Calculated properties

- Na2ZnSn2S6 (Fdd2, orthorhombic): BLYP volume per atom 28.5 A^3/atom; vs experimental value: volume 25.28 Å³/atom (293 K, diffraction)
- orthorhombic holmium cobaltite: DFT-PBEsol volume per atom 9.9 A^3/atom; vs experimental value: volume 10.27 Å³/atom (diffraction)
- tetragonal bismuthyl chloride (P4/nmm, tetragonal): DFT (r2SCAN) volume per atom 19.2 A^3/atom; vs experimental value: volume 18.59 Å³/atom (diffraction)
- tetragonal palladium(II) sulfide: vdW-DF3-opt2 volume per atom 17.3 A^3/atom; vs experimental value: volume 17.08 Å³/atom (diffraction)